DFT results

1. Hg3AsS4Br (P63mc): rev-vdW-DF2 lattice parameter a 7.531 Å, lattice constant c 9.287 Å; vs experimental value: a = 7.437, c = 9.347 Å (single crystal, 293 K, single-crystal X-ray diffraction)
2. NaMgF3 (Pnma): DFT-PBE lattice parameter a 5.575 Å, b 7.774 Å, lattice constant c 5.430 Å; vs experimental value: a = 5.485, b = 7.656, c = 5.349 Å (225 K, diffraction, on the paper's own axes)
3. CsCuS6 (P-1): PBE0 lattice parameter a 7.513 Å, b 11.234 Å, lattice constant c 11.330 Å, unit-cell parameter α 75.24 deg, unit cell parameter beta 84.11 deg, γ 77.98 deg
4. orthorhombic CdCs₂Ge₃S₈ (P2₁2₁2₁, #19): optB88-vdW lattice parameter a 7.461 Å, b 12.304 Å, lattice constant c 17.268 Å; vs experimental value: a = 7.419, b = 12.51, c = 17.084 Å (293 K, diffraction, on the paper's own axes)